Benchmark for K2Cd(CN)4 (Fd-3m)

Lattice constant a
- calculated, B3LYP: 13.07 Å
- calculated, AM05: 12.99 Å
- calculated, r2SCAN+D4: 12.82 Å
- calculated, HSE: 12.97 Å
- calculated, GGA-PBEsol: 12.81 Å
- calculated, LAK: 12.8 Å
- calculated, rVV10: 12.8 Å
- calculated, GGA-PBE: 13.04 Å
- calculated, LDA: 12.46 Å
- calculated, PBE0: 12.97 Å
- calculated, SCAN: 12.8 Å
- calculated, revPBE+D3: 13.05 Å
- calculated, r2SCAN+D3: 12.79 Å
- calculated, r²SCAN: 12.86 Å
- experiment: 12.87 Å (H1_1 (spinel type), diffraction)

Volume
- calculated, GGA-PBE: 25.23 Å³/atom
- calculated, r2SCAN+D4: 23.95 Å³/atom
- calculated, GGA-PBEsol: 23.91 Å³/atom
- calculated, PBE0: 24.8 Å³/atom
- calculated, HSE: 24.82 Å³/atom
- calculated, LDA: 22.01 Å³/atom
- calculated, MS2: 24.36 Å³/atom
- calculated, AM05: 24.92 Å³/atom
- calculated, B3LYP: 25.4 Å³/atom
- calculated, revPBE: 27.07 Å³/atom
- calculated, vdW-DF-cx: 24.36 Å³/atom
- calculated, PBE+D3: 24.28 Å³/atom
- calculated, r²SCAN: 24.19 Å³/atom
- calculated, optB88-vdW: 23.76 Å³/atom
- experiment: 24.06 Å³/atom (diffraction)